DFT results

We ran HSE on the (100) surface of AlNbO4 (P21) (14.6 Å film) and found that its computed E_gap is 4.02 eV. In the lab, PbO (P4/nmm) shows a band gap of 1.94 eV (an indirect gap, at 300 K, by optical absorption, on a single crystal). We ran r²SCAN+rVV10 on a sheet of PbO (P4/nmm) (4 layers) and found that its computed E_gap is 1.75 eV. When the (110) surface plane of L10 AuCu (4.0 Å slab) is calculated with GGA-PBE, the computed E_gap is 0.00 eV. We ran PBE+D3 on the (11-20) surface of InAlPAs (P3m1) (4.1 Å film) and found that its computed E_gap is 1.93 eV. We ran optB86b-vdW on trigonal Sn₂GeSeTe₂ (P3m1) and found that its computed E_gap is 0.37 eV. When bulk KCl (Fm-3m) is measured, the band gap is 8.4 eV (direct). We ran DFT-LDA on the (001) surface plane of rock-salt muriate of potash (Fm3̄m) (18.7 Å slab) and found that its computed E_gap is 5.04 eV. We ran GGA-PBEsol on monoclinic GeSiS₂O₂ (C2) and found that its computed E_gap is 2.56 eV. We ran r²SCAN on tetragonal YScN₂ (P4/mmm) and found that its computed E_gap is 0.40 eV. We ran DFT-LDA on the (110) surface plane of tetragonal PtCoGeSi (P4mm) (4.6 Å slab) and found that its computed E_gap is 0.00 eV. When hexagonal tripotassium phosphide (P6₃/mmc) is calculated with PBE0@PBE, the computed E_gap is 1.40 eV. When Sn2CSi9 (P3) is calculated with DFT-LDA (remark: doubtful: the gap is so narrow that the bands may be crossed or inverted), the computed E_gap is 0.03 eV. When an isolated sheet of orthorhombic ordered W₀.₅Mo₀.₅Te₂ (Pmma) (1-layer-thick film) is calculated with HSE06@PBE, the computed E_gap is 1.60 eV.